First-principles data

TiMnCu (space group P4/nmm, tetragonal)
functional: r2SCAN
net moment: 0.00 μB per atom

TlWCl6 (space group I-4m2)
functional: r2SCAN
calculated least direct gap: 0.48 eV

CsTe2O6 (space group R-3m, rhombohedral)
functional: PBE
density: 5.45 g/cm³
energy above competing phases: -88 meV/atom
cohesive energy: 3.84 eV/atom

SrNdFeO4 (space group I4mm, tetragonal)
functional: r2SCAN+U
volume: 13.3 Å³ per atom

alpha-LiBO2, spin-unpolarized
functional: r2SCAN+rVV10
density: 2.31 g/cm³
cohesive energy: 5.98 eV/atom
experiment: LiBO2 (P21/c): density = 2.18 g/cm³

SrYMnFeO6 (space group Pc)
functional: r2SCAN+U
density: 5.68 g/cm³
energy above competing phases: 15 meV/atom

Mg3TeO6 (space group R3, rhombohedral)
functional: r2SCAN
bulk modulus: 151 GPa

Rb2OsCl6 (space group I4/mmm, tetragonal)
functional: r2SCAN+rVV10
energy of formation: -1.51 eV per atom

gurimite (Ba3V2O8), pH: 7
functional: a Pourbaix diagram (r2SCAN, with tabulated energies of ions and oxides)
driving force to decompose in water at pH 7 and 1.23 V: 0.06 eV per atom
share of its atoms other than O and H that dissolve or leave as gas at pH 7 and 1.23 V: 100 %
volume of the solids with oxygen that it turns into at pH 7 and 1.23 V, over its own: 0.0

Y4Cu7Be2Si7 (space group P1)
functional: PBE
net moment: 0.00 μB per atom

TlYCl2F2 (space group P4/mmm, tetragonal)
functional: r2SCAN
volume: 26.7 Å³ per atom

La2Th3O9 (space group P-3m1, trigonal)
functional: PBE
density: 8.59 g/cm³
energy above competing phases: 11 meV/atom
cohesive energy: 7.66 eV/atom

LuScRuCu (space group P4/nmm)
functional: r2SCAN
energy of formation: -0.44 eV per atom

SrNi4O8 (space group R-3m, rhombohedral)
functional: r2SCAN+U
energy of formation: -1.26 eV per atom

SrOs4Si4 (space group P42/nmc, tetragonal)
functional: r2SCAN
net moment: 0.00 μB per atom

TiNiGa (space group P63/mmc)
functional: r2SCAN
net moment: 0.00 μB per atom